PtAsP [P213] | r2SCAN+rVV10 | density: 9.99 g cm⁻³ | formation energy with respect to competing phases: 17 meV per atom | E_coh per atom: 4.92 eV/atom
CaTi2O4-type iron(II,III) oxide | HSE06, on the structure from r2SCAN+U, of the electrons alone, at long wavelengths | optical anisotropy Δn: 0.378 | refractive index (RI): 2.665; vs measured: Fe3O4 (Fd-3m): refractive index = 2.42 (at 589 nm, 298 K)
Nb₃Ru₅B₂ [P4/mbm, no. 127] | r2SCAN meta-GGA | r2SCAN electron-phonon resistivity at 300 K in the lowest-resistivity direction, including any SOC correction: 64.23 μΩ cm
Ba₄InBi₄ [P4₂/nmc, no. 137] | r2SCAN meta-GGA | bulk modulus K: 28 GPa
TiFe₂B₄(114) [Immm, no. 71] | r2SCAN meta-GGA | workfunction: 4.4 eV
Ge(SeO₃)₂ [P2₁/c, no. 14] | r2SCANh | total magnetic moment per atom: 0.0 μB per atom
HgGaSbTe [Pmn2₁, no. 31], temperature: 300, grain: 20, mass of: Hg, mass: 69.7 | Boltzmann equation in r2SCAN+rVV10, with Hg's mass set to 69.7 | mean fractional linewidth ⟨Γ/ω⟩ at T = 300 K from the phonon BTE (r2SCAN, one element assigned a different mass): 2.66 % | relative coherence contribution to the lattice thermal conductivity at 300 K (BTE, r2SCAN, one element's mass changed): 4.19 % | Γ_4ph/Γ_total of heat-carrying phonons at 300 K (r2SCAN, BTE, mass of one element changed): 32.6 % | phonon mean free path at 50% cumulative lattice thermal conductivity at 300 K (BTE, r2SCAN, one element's mass changed): 22.1 nm
Cs₂SnTe₄ [Pnma, no. 62] | HSE06+D3 | calculated Eg: 1.2 eV
Sr₃GeBr₂ [Immm, no. 71] | HSE06 hybrid DFT | total magnetic moment per atom: 0.0 μB per atom
Ta₂BS [P6₃/mmc, no. 194] | r2SCAN, from the Fermi surface | average plasma frequency: 5.30 eV
holmium aluminate perovskite | PBEsol, with HSE06's band energies | electron momentum scattering time: 8 fs | μe (best axis, full e–ph matrix elements): 12 cm²/(V s) | thermopower magnitude at an electron density of 10¹⁸ cm⁻³ from the same model: 560 uV/K | HSE06 electron DOS effective mass: 2.74 m0 | μ(m*_DOS/m0)^(3/2) for electrons: 38 cm²/(V s)
BaPd2S4 [P21/m] | Boltzmann equation in r2SCAN | coherence fraction κC/(κP + κC) at 300 K from r2SCAN BTE calculations: 4.57 % | r2SCAN Boltzmann-transport lattice thermal conductivity anisotropy (highest/lowest direction) at 300 K: 1.82 | smallest eigenvalue of the κL tensor at 300 K (r2SCAN-BTE): 2.03 W/(m·K) | mean fractional phonon linewidth at T = 300 K from r²SCAN Boltzmann transport calculations: 1.52 % | mean phonon thermal conductivity at 300 K calculated with the r2SCAN functional: 2.8 W/(m·K)
rock-salt zinc oxide | r2SCAN meta-GGA | mean atomic volume: 10 Å³ per atom; vs measured: ZnO (P63mc): volume = 11.90 Å³/atom (293 K, diffraction)
LaTi₂N₂(001) [Immm, no. 71] | r2SCAN meta-GGA | γ_surf: 1.2 J/m²
CdZn₂S₃ [Cc, no. 9] | r2SCAN with the gap of HSE06, with independent particles | largest principal refractive index at 1550 nm: 2.31
Fe₂Ga₂Sb₂O₉ [Pbam, no. 55] | r2SCAN+U | total magnetic moment per atom: 0.0 μB per atom